Simulation summary

Formula & Symmetry & Case & Functional & Remark & Result & experiment \\
\hline
Br3In & C2/m & - & BEEF-vdW & - & a 6.956 Å; b 12.036 Å; lattice parameter c 7.102 Å; interaxial angle β 108.66 deg & a = 6.646, b = 11.641, c = 6.633 Å (diffraction, on the paper's own axes) \\
Cl3Zr & P6_3/mcm & - & PBE+D3 & - & ΔHf -1.9 eV/atom & Cl3Zr (phase not stated): formation enthalpy = -1.865 eV/atom \\
La10OSe14 & I4_1/acd & - & MS2 & - & volume 27 A^3/atom & volume = 26.52 Å³/atom (153 K, diffraction) \\
chalcopyrite CuInTe2 & - & - & DFT (LDA) & - & ΔHf -0.2 eV/atom & formation enthalpy = -107.1 kJ/mol \\
tremolite Ca2H2Mg5O24Si8 & - & - & r2SCANh & of the electrons alone, at long wavelengths & index of refraction 1.60; linear birefringence 0.0283 & refractive index = 1.622 (tremolite, at 589 nm, single value for birefringent mineral), size of the birefringence = 0.027 (tremolite, at 589 nm, mean birefringence) \\
skutterudite As3Co & - & - & rVV10 & - & ΔHf -0.2 eV/atom & - \\
In4P6S18 & P2_1/c & geometry optimized at the r²SCAN+rVV10 level & r2SCANh & - & calculated minimum direct band gap 2.63 eV & - \\
Co2Al5 & P63/mmc & - & rVV10 & - & net magnetization 0.0 μB/atom & - \\
FeB-type MnB & Pnma & - & DFT (r2SCAN) & - & a 5.491 Å; b 2.960 Å; lattice parameter c 4.112 Å & a = 5.563, b = 2.977, c = 4.147 Å (300 K, diffraction, on the paper's own axes) \\
GdC2 & I4/mmm & - & rev-vdW-DF2 & - & a 3.707 Å; lattice parameter c 6.258 Å & a = 3.718, c = 6.275 Å (α, tetragonal CaC2 type) \\
Cs2P2Se6Sn & P2_1/c & geometry optimized at the r²SCAN+rVV10 level & mBJ & - & calculated minimum direct band gap 2.43 eV & band gap = 2.06 eV (monoclinic) \\
HfB2O5 & P21/c & - & r2SCAN0 & - & C33 487 GPa; C44 168 GPa; C66 142 GPa & - \\
Au2Ge2La & I4/mmm & - & revTPSS & - & a 4.407 Å; lattice parameter c 10.514 Å & a = 4.422, c = 10.45 Å (ThCr2Si2-type tetragonal, 300 K, powder XRD) \\
CaB4O7 & P21/c & - & MS2 & - & volume 10 A^3/atom & - \\
D03 AlFe3 & - & - & vdW-DF2 & - & net magnetization 1.5 μB/atom & saturation moment per atom = 1.3 μB \\
NTi & - & - & DFT (r2SCAN) & the same as without the splitting, since it is a metal in r²SCAN & highest zone-centre mode frequency (LO/TO splitting included) 523 cm⁻¹ & - \\
Na2ZnGe2S6 & Cc & on the r2SCAN structure & r2SCAN with independent particles and HSE06's gap, where absorption reaches 1 per μm & - & calculated opt. band gap 3.63 eV & band gap = 3.25 eV \\
AsRb3S11Ta2 & Cc & - & DFT-PBE & - & volume 29 A^3/atom & volume = 25.67 Å³/atom (100 K, diffraction) \\
δ-Y2S3 & P21/m & - & hybrid DFT (HSE06) & - & calculated minimum direct band gap 2.39 eV & band gap = 2.58 eV (monoclinic) \\
skutterudite LaRu4Sb12 & - & - & RPBE & - & isotropic shear modulus 47.4 GPa; E_iso 121 GPa; Poisson's ratio of a randomly oriented polycrystal 0.272; C11 177 GPa; C12 44.1 GPa; C13 44.1 GPa & C11 = 167.6 GPa (single crystal, 77 K, ultrasound) \\
Bi2MnTe4 & R-3m & - & r2SCAN+D3 & D3 may have made this false & ΔHf -0.4 eV/atom & - \\
cubic O3Y2 & Ia-3 & - & rev-vdW-DF2 & - & speed of sound for longitudinal waves 6.77 km/s; transverse sound velocity 3.59 km/s; Debye temperature θD 485 K & longitudinal speed of sound = 6.88 km/s (at room temperature, by a pulse-echo method, on a polycrystal), transverse speed of sound = 3.67 km/s (polycrystal, 99.99% dense, ultrasonic pulse-echo), Debye temperature = 460 K (approximate) \\
galenobismutite (Bi2PbS4) & - & - & B3LYP & it relaxed far from the starting structure & calculated minimum direct band gap 2.20 eV & - \\
tetragonal BiBrO & - & geometry optimized at the r²SCAN+rVV10 level & G₀W₀@HSE06 & - & calculated E_gap 3.8 eV & band gap = 2.8 eV \\